DFT results

In5Ge in Cmmm, no. 65 was studied in BEEF-vdW, where its cell volume per atom equals 27.3 Å³/atom. GaSe in Pnnm, no. 58 was studied in r2SCAN (remark: doubtful: two programs disagree under PBEsol), where its cell volume per atom equals 26.3 Å³/atom. Experimentally, GaSe (P63/mmc) has a volume of 24.24 Å³/atom (diffraction). Within SevenNet-0 (machine-learned potential), BaZrO3 in R-3c, no. 167 is found to have a cell volume per atom of 15.4 Å³/atom. In experiments on BaZrO3 (Pm-3m), the volume is 14.73 Å³/atom (diffraction). Nb3Au2 in I4/mmm, no. 139 was studied in r2SCAN+D3(BJ), where its cell volume per atom equals 17.4 Å³/atom. Experiment gives it a volume of 17.34 Å³/atom (diffraction). Within N12, AuAgCl6 in R-3 is found to have a cell volume per atom of 25.1 Å³/atom. AsSeBr in P2_1/m, no. 11 was studied in r2SCAN+D3(BJ), where its cell volume per atom equals 26.6 Å³/atom. Within r2SCAN, Cs4AuIBrCl in P2/m, no. 10 is found to have a cell volume per atom of 49.5 Å³/atom. Within PBEsol, In2Ga4P3Sb3 in P3m1 is found to have a cell volume per atom of 26.0 Å³/atom. YInSc2Te2 in P4mm, no. 99 (under biaxial strain of -0.8% in the (001) plane) was studied in HISS+SOC, where its cell volume per atom equals 26.2 Å³/atom. Within PET-MAD-S 1.6 (machine-learned potential), CsRbAuF6 in Cm, no. 8 (under biaxial strain of +2% in the (010) plane) is found to have a cell volume per atom of 18.2 Å³/atom. Within rVV10, ordered As2Se1.5Te1.5 in Cm, no. 8 (under biaxial strain of -1% in the (100) plane) is found to have a cell volume per atom of 26.9 Å³/atom. Within BLYP, ordered Ba0.5Ca0.5Te in P4/mmm, no. 123 is found to have a cell volume per atom of 40.8 Å³/atom. NbIrSi in F-43m was studied in PBE0+SOC, where its cell volume per atom equals 17.1 Å³/atom. Experiment gives NbIrSi (Pnma) a volume of 14.76 Å³/atom (diffraction). CaInAlCl6 in P312, no. 149 was studied in HISS, where its cell volume per atom equals 29.8 Å³/atom. SrAl2P2 in R-3m, no. 166 was studied in PET-OMat-S (machine-learned potential), where its cell volume per atom equals 23.0 Å³/atom. Within r2SCAN, BeCN2 in I-4m2, no. 119 (under biaxial strain of +1.5% in the (001) plane) is found to have a cell volume per atom of 9.7 Å³/atom.